Within MACE-MPA-0 (machine-learned potential), scandium(III) telluride [R-3c] is found to have a C44 of 26.09 GPa, a Hill-averaged Poisson ratio of 0.298, a longitudinal wave velocity of the polycrystalline aggregate of 3.774 km s⁻¹, a transverse wave speed c_T in a polycrystalline solid of 2.025 km s⁻¹ and a θ_D from the mean sound velocity of 215.4 K.
Within PET-OMat-S (machine-learned potential), Hf2Zr2NbN5 [R-3m] is found to have a C44 of 173.3 GPa, a Hill-averaged Poisson ratio of 0.275, a longitudinal wave velocity of the polycrystalline aggregate of 6.526 km s⁻¹, a transverse wave speed c_T in a polycrystalline solid of 3.633 km s⁻¹ and a θ_D from the mean sound velocity of 530.1 K.
Experiment gives BaSnO3 (Pm-3m) a longitudinal speed of sound of 6.373 km/s (polycrystal, 95% dense, ultrasonic pulse-echo) and a Debye temperature of 522 K (polycrystal, 95% dense, from elastic constants, ultrasonic pulse-echo sound speeds). Experiment gives BaSnO3 (cubic, Pm-3m) a Poisson's ratio of 0.22 (ceramic) and a transverse speed of sound of 3814 m/s, or 3.814 km/s (ceramic, about 95% dense, ultrasonic pulse-echo). Within rigid-ion Morse (force field), barium stannate [R-3] is found to have a C44 of 41.66 GPa, a Hill-averaged Poisson ratio of 0.309, a longitudinal wave velocity of the polycrystalline aggregate of 5.050 km s⁻¹, a transverse wave speed c_T in a polycrystalline solid of 2.657 km s⁻¹ and a θ_D from the mean sound velocity of 349.6 K.
barium gold lithium germanide (BaAuLiGe2) [I-4m2] was studied in SevenNet-0 (machine-learned potential), where its C44 equals 20.36 GPa, its Hill-averaged Poisson ratio equals 0.342, its longitudinal wave velocity of the polycrystalline aggregate equals 3.091 km s⁻¹, its transverse wave speed c_T in a polycrystalline solid equals 1.516 km s⁻¹ and its θ_D from the mean sound velocity equals 178.9 K.
Within PET-OMat-S (machine-learned potential), W6Os7 [R-3m] is found to have a C44 of 69.23 GPa, a Hill-averaged Poisson ratio of 0.363, a longitudinal wave velocity of the polycrystalline aggregate of 4.774 km s⁻¹, a transverse wave speed c_T in a polycrystalline solid of 2.217 km s⁻¹ and a θ_D from the mean sound velocity of 297.1 K.
Within GFN1-xTB (tight binding), Nb7Ru [I4/mmm] is found to have a C44 of 48.59 GPa, a Hill-averaged Poisson ratio of 0.335, a longitudinal wave velocity of the polycrystalline aggregate of 4.533 km s⁻¹, a transverse wave speed c_T in a polycrystalline solid of 2.260 km s⁻¹ and a θ_D from the mean sound velocity of 287.6 K.
Within PET-MAD-S 1.6 (machine-learned potential), Hf2CS [P63/mmc] (at the lattice parameters of Hf2CSe) is found to have a C44 of 106.9 GPa, a Hill-averaged Poisson ratio of 0.182, a longitudinal wave velocity of the polycrystalline aggregate of 5.184 km s⁻¹, a transverse wave speed c_T in a polycrystalline solid of 3.232 km s⁻¹ and a θ_D from the mean sound velocity of 422.8 K.
Within PET-OMAD-S (machine-learned potential), IrRh6Cd intermetallic [P4/mmm] (at the lattice parameters of IrRh6Zn) is found to have a C44 of 180.5 GPa, a Hill-averaged Poisson ratio of 0.285, a longitudinal wave velocity of the polycrystalline aggregate of 6.056 km s⁻¹, a transverse wave speed c_T in a polycrystalline solid of 3.324 km s⁻¹ and a θ_D from the mean sound velocity of 462.9 K.